DFT results

| Compound | Space group | Case | experimental value | Method | Result |
|---|---|---|---|---|---|
| AlN | F-43m | -3% biaxial strain in the (001) plane | unstrained AlN (P63mc): volume 10.43 Å³/atom (diffraction) | WC | volume per atom 10.2 A^3/atom |
| GaSrN | P4/nmm, #129 | uniaxial strain ε = -2% along [100] | - | optB88-vdW | calculated electronic band gap 0.00 eV |
| Zn4Hg2TeSSe4 | C2, #5 | [100], [010] shear strain component = +1.2% | - | DD-r²SCANH | calculated electronic band gap 1.44 eV |
| TlRb2NaF6 | R-3, #148 | (0001)-plane biaxial strain: -1.5% | - | TM | volume per atom 16.6 A^3/atom |
| Cu3CrTeSe3 | R3m, #160 | - | - | MACE-MPA-0 (machine-learned potential) | volume per atom 24.1 A^3/atom |
| Mg7S2Se3Te2 | R3m, #160 | - | - | DFT (r2SCAN) | volume per atom 27.2 A^3/atom |
| ordered IrPTe0.25Se0.75 | R3, #146 | - | - | DFT (PBEsol) | heat of formation -0.64 eV per atom |
| W3VCN3 | Pmm2, #25 | - | - | DFT (PBEsol) | calculated electronic band gap 0.00 eV |